Simulation summary

When a slab model of the (100) surface of palladium nickel germanide PdNiGe₂ (thickness t ≈ 9 Å (ordered-cell indices)) is calculated with DFT (r2SCAN), the work function is 4.7 eV.
When the (010) surface of Ta₂NbCN₂ (Amm2) (18.5 Å thick) is calculated with DFT (PBE), the density of states within about 0.2 eV of the Fermi level is 0.368 states/eV per atom.
Experiment gives Bi2Te3 (R-3m) a volume of 33.87 Å³/atom (diffraction). When dibismuth tritelluride (R-3m) is calculated with PBE+D3(BJ), the volume is 34 Å³/atom.
We ran DFT (PBE) on the (001) surface of palladium nickel silicide PdNiSi₂ (P2₁/m) (11.7 Å thick) (remark: doubtful: it includes the strain energy of another functional's geometry) and found that its surface energy is 1.7 J/m2.
When the (110) surface of Si3C2Ge (C2221) (4.5 Å film) is calculated with DFT (PBE), the ionization energy is 4.1 eV.
We ran PET-OMat-S (machine-learned potential) on a neutral molybdenum antisite on the sulfur site (Mo_S) (next to 2 Mo and 1 Re) in molybdenum vanadium rhenium sulfide Mo₂VReS₈ (Pmm2) (24-atom cell, chemical potentials of the pure elements) (remark: doubtful: it includes the strain energy of another functional's geometry) and found that its formation energy is 2.7 eV.
We ran PBE+D3 on a 2D slab of BiSb₃Se₃Te₃ (Cm) (2 layers thick) and found that its cleavage energy is 0.4 J/m2.
Experiment gives AlAs (F-43m) a volume of 22.67 Å³/atom (diffraction). When zincblende aluminium arsenide is calculated with DFT (PBEsol), the volume is 23 Å³/atom.
When ordered Na₀.₇₅Li₀.₂₅NbO₃ (R3) is calculated with DFT (PBEsol), the density is 4.552 g/cm³, the mean distance to the nearest neighbour is 1.976 Å, the lattice constant a is 5.420 Å, the lattice constant c is 27.51 Å, the mean distance from Li to its 6 nearest neighbours is 2.257 Å and the mean distance from Na to its 6 nearest neighbours is 2.435 Å.
When the (110) surface of L10 FeNi (P4/mmm) (7.0 Å thick) is calculated with AM05, the work function is 4.3 eV.
We ran DFT (PBE) on the (110) surface of β-molybdenum digermanide (4.7 Å thick) and found that its work function is 4.4 eV.
When the (110) surface of Fe2CoNi (Pmmm) (6.2 Å film) is calculated with DFT (PBE), the net magnetic moment is 2.0 μB/atom.
When the platinum palladium silicide PtPdSi (P-62m) is calculated with DFT (PBEsol), the volume is 14 Å³/atom.
When the (11-20) surface of θ-TaN (P-6m2) (8.8 Å film) is calculated with PET-MAD-S 1.6 (machine-learned potential), the surface energy is 3.3 J/m2.
We ran PBE+D3(BJ) on VSSe (P3m1) and found that its density of states within about 0.2 eV of the Fermi level is 0.757 states/eV per atom.
When the (0001) surface of AgAl (R-3m) (9.0 Å film) is calculated with PET-OMat-S (machine-learned potential), the surface energy is 0.8 J/m2.